| Formula | Space group | Case | Theory | Remark | Result | observed |
|---|---|---|---|---|---|---|
| tetragonal CuF4MgRb | P4/mmm, tetragonal | - | DFT-PBEsol | - | volume 16.1 Å^3/atom | - |
| trigonal SSeZn2 | P3m1, trigonal | at 3 gigapascals | DFT-PBE | - | lowest zone-centre optic mode frequency (negative when imaginary) 43.84 cm^-1 | - |
| orthorhombic GeO8PbSiSn | Imm2, orthorhombic | - | SevenNet-l3i5 (machine-learned potential) | - | lowest zone-centre optic mode frequency (negative when imaginary) 65.48 cm^-1 | - |
| monoclinic O5SiW | Pm, monoclinic | (001) in-plane biaxial strain of +1.5%, no out-of-plane cell relaxation | HSE06@PBE | - | computed band gap 4.21 eV | - |
| wurtzite InSb | - | - | PET-OMAD-S+D3(BJ) (machine-learned potential) | - | volume 33.3 Å^3/atom | InSb (F-43m): volume 33.98 Å³/atom (diffraction) |
| trigonal MoSe8Ta2W | P3m1, trigonal | -1.5% [11-20] uniaxial strain | PBE+D3(BJ) | - | DOS within ~0.4 eV of E_F 0.356 states/eV per atom; elastic strain energy 2.465 meV/atom; tension-positive uniaxial stress -2.520 GPa | - |
| Cd2Zn2PbGeO8 | Pmm2 | +3% shear strain between [100] and [010] | DFT-PBE | - | mean nearest-neighbor separation 2.026 Å; minimum distance from Pb to its nearest neighbors 2.083 Å; longest Pb bond length in the first coordination shell 2.268 Å | - |
| Sn2NP | R-3m | - | DFT-PBE | - | computed band gap 0.00 eV | - |
| monoclinic InN6Y5 | C2/m, monoclinic | - | DFT-PBEsol | - | ΔH_f -1.54 eV/atom | - |
| PtAu | R-3m | - | DFT (r2SCAN) | - | Debye temperature from elastic wave velocities 204.2 K | - |
| monoclinic NiPd2PtSi4 | Pm, monoclinic | - | DFT-PBEsol | - | DOS within ~0.2 eV of E_F 0.263 states/eV per atom | - |
| InGaSe2 | R3m | - | HSE06@PBE | - | computed band gap 0.99 eV | - |
| TiRuIrAl | P4mm | +3% uniaxial strain along [001], other dimensions held | DFT-PBE | without LO-TO splitting | highest optical phonon frequency at Γ 375 cm^-1 | - |
| monoclinic CrMoO6 | P21/m, monoclinic | (001) in-plane biaxial strain of -0.75% | AM05 | - | reciprocal of the direction-averaged inverse hole effective mass 1.834 m0 | - |
| orthorhombic HfSi8Ti2V | C222, orthorhombic | - | DFT-PBEsol | - | DOS within ~0.4 eV of E_F 0.299 states/eV per atom | - |
| cubic O6Pb2SiTi | Fm-3m, cubic | - | DFT (r2SCAN) | - | reciprocal of the direction-averaged inverse hole effective mass 0.459 m0 | - |
| Ti2WN3 | Immm | - | LAK | - | DOS within ~0.2 eV of E_F 0.416 states/eV per atom | - |
| K4Cl3Br | R-3m | +3% biaxial strain in the (0001) plane | PBE+D3 | - | volume 35.0 Å^3/atom | - |
| monoclinic Ga5InN6 | Cm, monoclinic | +2% [100] uniaxial strain | GFN1-xTB (tight binding) | - | volume 13.7 Å^3/atom | - |
| trigonal AlBN3Sc | P3m1, trigonal | - | PET-OMat-S (machine-learned potential) | without LO-TO splitting | highest optical phonon frequency at Γ 1158 cm^-1 | - |
| tetragonal CdPb2S6Sr | I-42m, tetragonal | - | DFT-PBEsol | - | ΔH_f -0.43 eV/atom | - |
| triclinic GeS3SeSn | P1, triclinic | -0.5% [001] uniaxial strain | SevenNet-0 (machine-learned potential) | - | volume 28.7 Å^3/atom | - |
| cubic ReSTe | F-43m, cubic | - | HSE06@PBE | - | computed band gap 0.57 eV | - |
| SnSi4Ge5 | I-4 | +1.6% uniaxial strain along [001] | GFN1-xTB (tight binding) | - | average electron effective mass 0.29 m0 | - |